First-principles data

According to DFT-PBEsol, tetragonal ReW(112) surface (P4/nmm, No. 129) has a workfunction of 4.24 eV.

At the DFT-r2SCAN level, orthorhombic Au2LuS4Sc(111) surface (Pmc21, No. 26) shows a surface energy σ of 0.62 J m-2.

According to DFT-r2SCAN, hexagonal O4SZn5 (P63/mmc, No. 194) has a net magnetic moment μ of 0.00 μ_B/atom.

According to DFT-r2SCAN, orthorhombic B4Ti (Immm, No. 71) has an Ep,mid/Ep,max of the three principal plasma energies of 0.94, a solar absorption efficiency of a flat surface of 48 %, a T_vis (daylight, 10 nm thick film) of 26 %, a plasmonic FOM (−Re ε/Im ε) at 350 nm of 0.05, a reflectivity at 350 nm of 41 % and a reflectivity difference ΔR between polarisations at λ = 350 nm of 22 points.

According to DFT-HSE06, Mg4P6N12Te (I-43m) has a theoretical min. direct gap of 6.09 eV.

At the DFT-r2SCAN level, BaCaN4 (C2/m) shows an rms electron velocity at the Fermi level of 2.02 10⁵ m/s, an unscreened plasma frequency along a of 0.73 eV, a plasma frequency along the b axis of 0.49 eV and an unscreened plasma frequency along c of 0.73 eV.

At the r²SCAN+rVV10 level, Sr2RuH6 (Fm-3m) shows a V/N of 12.0 A^3/atom. As measured, it has a volume of 12.19 Å³/atom (diffraction).

At the DFT-r2SCAN level, tetragonal MnN5SrTh2 (I4/mcm, No. 140) shows a density ρ of 8.54 g/cc, an energy above the convex hull of competing phases of 41 meV/atom and a cohesive energy of 5.87 eV per atom.

At the DFT-HSE06 level, cubic Mg4N12TeV6 (I-43m, No. 217) shows a theoretical min. direct gap of 2.29 eV.

At the DFT-r2SCAN level, Rh2O3(II)-type Al2O3 shows a V/N of 8.3 A^3/atom. Measurements on Al2O3 (R-3c) find a volume of 8.49 Å³/atom (diffraction).

At the DFT (LDA) level, rhombohedral Hf3N4Sc (R-3m, No. 166) shows a V/N of 11.1 A^3/atom.

According to DFT-r2SCAN, trigonal BCPSi (P3m1, No. 156) has a density ρ of 3.08 g/cc, an energy above the convex hull of competing phases of 144 meV/atom and a cohesive energy of 5.71 eV per atom.